1. BeIn2SnAs2P2 (C2), under 2 GPa: PBEsol (remark: without LO-TO splitting) maximum zone-center phonon frequency (no LO-TO splitting) 571 1/cm
2. α-Bi2SeO5 (Aem2), +4.5% biaxial strain in the (001) plane: rVV10 (remark: without LO-TO splitting) maximum zone-center phonon frequency (no LO-TO splitting) 740 1/cm
3. tetragonal scheelite BiVO4 (I41/a), +3% biaxial strain in the (110) plane, other dimensions held: PBEsol (remark: without LO-TO splitting) maximum zone-center phonon frequency (no LO-TO splitting) 819 1/cm; vs lab value: unstrained BiVO4 (monoclinic scheelite (clinobisvanite), C2/c): highest zone-centre phonon 826 cm⁻¹ (powder, Raman spectroscopy)
4. HfTe (I4_1md), strained +2.25% in shear between [110] and [001]: PBEsol (remark: without LO-TO splitting) maximum zone-center phonon frequency (no LO-TO splitting) 190 1/cm
5. Hg4ZnS5 (I-4m2), +0.5% uniaxial strain parallel to [100]: PBEsol (remark: without LO-TO splitting) maximum zone-center phonon frequency (no LO-TO splitting) 280 1/cm
6. Al3Ga2N4As (R3m): PBEsol (remark: without LO-TO splitting) maximum zone-center phonon frequency (no LO-TO splitting) 783 1/cm
7. Mg3NSb (Pm-3m), under 2 GPa: r2SCAN (remark: without LO-TO splitting) maximum zone-center phonon frequency (no LO-TO splitting) 483 1/cm
8. Mg2LuAg (F-43m): HSE06 (remark: without LO-TO splitting) maximum zone-center phonon frequency (no LO-TO splitting) 246 1/cm
9. TaTe4 (tantalum tetratelluride) (P4/mcc), +1.6% strain along [001], no Poisson relaxation: PET-OMAD-S (machine-learned potential) (remark: without LO-TO splitting) maximum zone-center phonon frequency (no LO-TO splitting) 180 1/cm
10. alpha-PbO2-type GeO2 (Pbcn), +5.4% shear strain between [001] and [010]: PBEsol (remark: without LO-TO splitting) maximum zone-center phonon frequency (no LO-TO splitting) 792 1/cm; vs lab value: unstrained GeO2 (rutile, P42/mnm): highest zone-centre phonon 870 cm⁻¹ (B2g Raman)
11. h-BN (P63/mmc), +4.5% shear strain between [1-100] and [0001]: rev-vdW-DF2 (remark: doubtful: the differences between the cells may be largely numerical noise or rounding; without LO-TO splitting) maximum zone-center phonon frequency (no LO-TO splitting) 1354 1/cm; vs lab value: unstrained BN (hexagonal, P63/mmc): highest zone-centre phonon 1370 cm⁻¹ (Lorentz oscillator parameters from literature infrared data)
12. KBC (P-6m2): r2SCAN (remark: without LO-TO splitting) maximum zone-center phonon frequency (no LO-TO splitting) 987 1/cm
13. Hf2VW (Fm-3m): PET-OMat-S (machine-learned potential) (remark: without LO-TO splitting) maximum zone-center phonon frequency (no LO-TO splitting) 167 1/cm
14. BaO3 (Aea2), at 5 GPa: r2SCAN (remark: without LO-TO splitting) maximum zone-center phonon frequency (no LO-TO splitting) 938 1/cm
15. Pb5SSe2Te2 (R3m): PBEsol (remark: without LO-TO splitting) maximum zone-center phonon frequency (no LO-TO splitting) 193 1/cm
16. AlTeS (Cmcm), under 4.5 GPa: PBEsol (remark: without LO-TO splitting) maximum zone-center phonon frequency (no LO-TO splitting) 379 1/cm